AlCeMg$_{3}$Ni (space group Cmcm) | GGA-PBEsol | volume: 20 Å³/atom
LuNiIn2 (space group Cmcm), +1.2% biaxial strain in the (001) plane | PET-MAD-S 1.6 (machine-learned potential) | volume: 20 Å³/atom
S$_{5}$Sn$_{4}$Te$_{3}$ (space group P3m1), uniaxially strained by +1% along [1$\bar{1}$00] | r²SCAN+D3(BJ) | volume: 26 Å³/atom
Lu2AlNbO7 (space group Cm) | r2SCAN meta-GGA | volume: 14 Å³/atom
CrIrLu$_{2}$O$_{8}$ (space group Cmmm) | PET-OMat-S (machine-learned potential) | volume: 12 Å³/atom
VNi5 (space group F-43m) | r2SCAN meta-GGA | volume: 11 Å³/atom
Li$_{2}$Rh$_{3}$ (space group R$\bar{3}$m) | MACE-MPA-0 (machine-learned potential) | volume: 15 Å³/atom
CuZnGa2 (space group Cmcm) | HSE12+SOC | volume: 16 Å³/atom
MgO$_{6}$V$_{2}$Zr (space group R3), nonmagnetic calculation | WC | volume: 10 Å³/atom
alpha-rhombohedral B, uniaxially strained by -0.8% along [11$\bar{2}$0] | HSE06 hybrid DFT | volume: 7 Å³/atom [expt.: unstrained B (R-3m): volume = 7.32 Å³/atom (diffraction)]
CrFePt6 (space group P4/mmm) | r2SCAN meta-GGA | volume: 15 Å³/atom
CrInTe4 (space group P2/m) | SevenNet-l3i5 (machine-learned potential) | volume: 30 Å³/atom
As$_{6}$CdSb$_{2}$Sn$_{4}$Zn$_{3}$ (space group P1) | SevenNet-0 (machine-learned potential) | volume: 29 Å³/atom
Al$_{4}$In$_{3}$P$_{4}$Sb$_{3}$ (space group R3m) | r2SCAN meta-GGA | volume: 26 Å³/atom
Cr6C5 (space group C2/m) | HSE06 hybrid DFT | volume: 9 Å³/atom
hexagonal NTa$_{2}$ (space group P$\bar{3}$1m), +1.5% biaxial strain parallel to (0001) | GGA-PBEsol | volume: 13 Å³/atom